Computed values

ordered Sr$_{0.5}$Ca$_{0.5}$F$_{2}$ (P4/mmm), periodic 1/1 multilayer by PBEsol → V/N 14.6 Å3/atom
CaCoAuSi$_{2}$ (I$\bar{4}$m2) by PET-OMat-S (machine-learned potential) → V/N 17.1 Å3/atom
MgZnC2N4 (R-3m), 2 + 2 superlattice by HSE06 → V/N 10.8 Å3/atom
PtAlIn (P4/nmm), periodic 1/1 multilayer by MS-B86bl → V/N 19.5 Å3/atom
ordered LiLuPdSi$_{0.5}$Ge$_{0.5}$ (R3m), periodic 2/2 multilayer by r2SCAN → V/N 16.1 Å3/atom
Hf$_{4}$Fe$_{3}$Ir (P4/mmm) by LDA → V/N 15.0 Å3/atom
ZnSbP (R3m) by PET-OMat-S (machine-learned potential) → V/N 21.2 Å3/atom
delafossite AgAlO2 (R-3m) by PBEsol → V/N 11.0 Å3/atom; vs experimental value: AgAlO2 (P63/mmc): volume = 11.09 Å³/atom (diffraction)